antifluorite Li2S (No. 225) was studied in HSE06+D3, where its computed band gap equals 4.27 eV.
EuMg2Sb2 (P-3m1) (on the r2SCAN+rVV10 structure) was studied in HSE06, where its computed band gap equals 1.04 eV.
Within G₀W₀@r²SCAN, cubic ZrBaO3 (on the r2SCAN structure) is found to have a computed band gap of 5.14 eV. When it is measured, the band gap is 5.3 eV (cubic perovskite).
Within G₀W₀@HSE06, HgYCsSe3 (No. 63) (on the r2SCAN+rVV10 structure) is found to have a computed band gap of 3.00 eV. In experiments on it, the band gap is 2.54 eV (orthorhombic, single crystal, (001) face, measured on (001) crystal face).
Within QSGW with the vertex, zincblende ZnSe (on the r2SCAN structure) is found to have a computed band gap of 3.00 eV. When ZnSe (F-43m) is measured, the band gap is 2.7 eV (bulk).
KSb (No. 14) (on the r2SCAN+rVV10 structure) was studied in HSE06, where its computed band gap equals 1.23 eV. In the lab, it shows a band gap of 0.9 eV.
WOCl4 (No. 79) was studied in r²SCANh, where its computed band gap equals 2.84 eV.
Mg2Pb (Fm-3m) was studied in PBE0, where its computed band gap equals 0.79 eV.
Within CAM-B3LYP, NbS2Cl2 (No. 12) (on the r2SCAN+rVV10 structure) is found to have a computed band gap of 5.35 eV. As measured, NbS2Cl2 (C2/m) has a band gap of 1.89 eV (single crystal, 298 K, indirect, optical absorption).
KI (Fm-3m) (on the r2SCAN+rVV10 structure) was studied in mBJ, where its computed band gap equals 5.89 eV. In experiments on it, the band gap is 6.2 eV (B1 (NaCl-type)).
CdSb-type ZnSb was studied in vdW-DF3-opt2, where its computed band gap equals 0.00 eV. In experiments on it, the band gap is 0.56 eV.
cubic Tl2O3 was studied in PBE0, where its computed band gap equals 0.91 eV. Experiment gives it a band gap of 1.4 eV (degenerate n-type).
Within HSE06, beta-GeS2 (remark: it relaxed far from the starting structure) is found to have a computed band gap of 3.52 eV. Measurements on GeS2 (amorphous, glass) find an optical gap of 3.2 eV (approximate).
Sc2Cu2Sr3O5S2 (No. 139) was studied in HSE06+D3, where its computed band gap equals 3.40 eV. In experiments on it, the band gap is 3.11 eV (powder, diffuse reflectance).
Within revPBE, Cu2SnS3 (Cc) is found to have a computed band gap of 0.00 eV.
SrHI3O9 (No. 14) was studied in r2SCAN, where its computed band gap equals 3.73 eV.
Within B3LYP, orthorhombic ZnAs is found to have a computed band gap of 1.15 eV. Measurements on it find a band gap of 0.9 eV (diffuse reflectance).
klockmannite CuSe was studied in vdW-DF3-opt2, where its computed band gap equals 0.00 eV.
Within PBE0, monoclinic GaTlSe2 is found to have a computed band gap of 2.76 eV. When it is measured, the band gap is 1.93 eV.
Within r²SCAN0, Na2ZnSn2S6 (Fdd2) (on the r2SCAN+rVV10 structure) is found to have a computed band gap of 3.77 eV. Experiment gives Na2ZnSn2S6 (Fdd2) a band gap of 2.71 eV (orthorhombic).
Within PBE0, enargite-type Cu3PS4 is found to have a computed band gap of 3.19 eV.
Within HSE06, corrected for spin-orbit coupling, KSb5S8 (No. 7) is found to have a computed band gap of 2.28 eV. When KSb5S8 (Pc) is measured, the optical gap is 1.82 eV (crystalline).
cubic double perovskite TaYbBa2O6 was studied in LDA, where its computed band gap equals 0.00 eV.
Within LC-ωPBE, beta-Ga2Se3 (Cc) (on the r2SCAN structure) is found to have a computed band gap of 6.71 eV. When it is measured, the band gap is 1.96 eV (β, 300 K, indirect, electroabsorption).